Hg5SSeTe3 [R3m, #160] was studied in SevenNet-l3i5 (machine-learned potential) (remark: without LO-TO splitting), where its highest optical phonon frequency at Γ equals 221 cm-1.

Within DFT-HSE06, Cd2AsI [I-42d, #122] (remark: without LO-TO splitting) is found to have a highest optical phonon frequency at Γ of 245 cm-1.

Within DFT-r2SCAN, Sr2PtPd3 [R-3m, #166] (+1.6% biaxial strain in the (10-10) plane, other dimensions held) (remark: without LO-TO splitting) is found to have a highest optical phonon frequency at Γ of 195 cm-1.

Within HSE06+D3(BJ), CuC2N3 [Cmcm, #63] (remark: without LO-TO splitting) is found to have a highest optical phonon frequency at Γ of 2462 cm-1. Experimentally, it has a highest zone-centre phonon of 2294 cm⁻¹ (powder, Raman and infrared spectroscopy).

Within DFT-r2SCAN, CsAcTeSe [R3m, #160] (+0.5% uniaxial strain along [11-20]) (remark: without LO-TO splitting) is found to have a highest optical phonon frequency at Γ of 131 cm-1.

Within DFT-r2SCAN, PtS [P42/mmc, #131] (remark: without LO-TO splitting) is found to have a highest optical phonon frequency at Γ of 473 cm-1.

LiNbO3-type ZnTiO3 [R3c, #161] (+1.5% biaxial strain in the (0001) plane) was studied in DFT-r2SCAN (remark: without LO-TO splitting), where its highest optical phonon frequency at Γ equals 766 cm-1.

Within SevenNet-0 (machine-learned potential), TiNb3C4 [Pm-3m, #221] (remark: without LO-TO splitting) is found to have a highest optical phonon frequency at Γ of 497 cm-1.

Within DFT-PBEsol, TiGe3 [I4/mmm, #139] (remark: without LO-TO splitting) is found to have a highest optical phonon frequency at Γ of 216 cm-1.

Within DFT-PBEsol, Sr4SSe3 [R-3m, #166] (remark: without LO-TO splitting) is found to have a highest optical phonon frequency at Γ of 237 cm-1.

HgCN2 [P21/c, #14] (-1.5% biaxial strain in the (010) plane) was studied in rVV10 (remark: without LO-TO splitting), where its highest optical phonon frequency at Γ equals 2021 cm-1.

Ir2Al3 [I4/mmm, #139] was studied in DFT-PBEsol (remark: without LO-TO splitting), where its highest optical phonon frequency at Γ equals 413 cm-1.

Within DFT-r2SCAN, Ba2SrRuSe6 [I4/m, #87] (remark: without LO-TO splitting) is found to have a highest optical phonon frequency at Γ of 199 cm-1.

V3Zn6Al2Ga [C2/m, #12] (at 6 GPa) was studied in DFT-PBEsol (remark: without LO-TO splitting), where its highest optical phonon frequency at Γ equals 379 cm-1.

MnPb2 [I4/mcm, #140] (+3% shear strain between [110] and [001]) was studied in DFT-PBEsol (remark: without LO-TO splitting), where its highest optical phonon frequency at Γ equals 160 cm-1.

TiPd5Si4 [P4/mmm, #123] was studied in DFT-PBEsol (remark: without LO-TO splitting), where its highest optical phonon frequency at Γ equals 305 cm-1.